Computed values

| compound | space group | system | experiment | method | remark | computed direct band gap [eV] |
|---|---|---|---|---|---|---|
| tetragonal ordered Cd₀.₂Zn₀.₈O | I4/mmm | - | - | DFT-HSE06 | - | 3.096 |
| monoclinic indium tantalate | - | +2% biaxial strain parallel to (010) | - | DFT-r2SCAN | - | 4.149 |
| orthorhombic Sr₂Cu₂O₅ | Pbam | uniaxial strain ε = +1.2% along [100] | - | HSEsol | doubtful | 0.771 |
| orthorhombic BaCu₂SiSe₄ | I222 | +1.6% strain along [100], no Poisson relaxation | unstrained BaCu2SiSe4 (P3221): band gap 2.62 eV (powder) | DFT (LDA) | - | 0.782 |
| tetragonal Na₂TlPSe₄ | I4̄2m | - | - | DFT-HSE06 | - | 2.867 |
| tetragonal Lu₂SnTe | I4̄2d | at the lattice parameters of In₂SnTe | - | DFT-HSE06 | - | 0.673 |
| monoclinic carbon dioxide (CO₂) | C2/c | - | - | r²SCAN+D3(BJ) | - | 7.253 |
| C10H6S2 | P-1 | at 4 GPa | - | M05-2X | - | 5.254 |
| tetragonal Na₂H₄InO₄I | P4/nmm | - | - | GW (G0W0@r²SCAN) | - | 5.734 |
| Rb2GeCl4 | C2/m | on the lattice of Rb2SnCl4 | - | DFT-HSE06 | doubtful: it relaxed to a cell whose proportions differ from the given one's by over 8% | 3.825 |
| rhombohedral lithium thioantimonite (Li₃SbS₃) | R3̄ | -1% biaxial strain parallel to (0001) | - | DFT-HSE06 | - | 3.085 |
| monoclinic Sr₂PbH₈ | C2/m | - | - | evGW0@r²SCAN | - | 3.302 |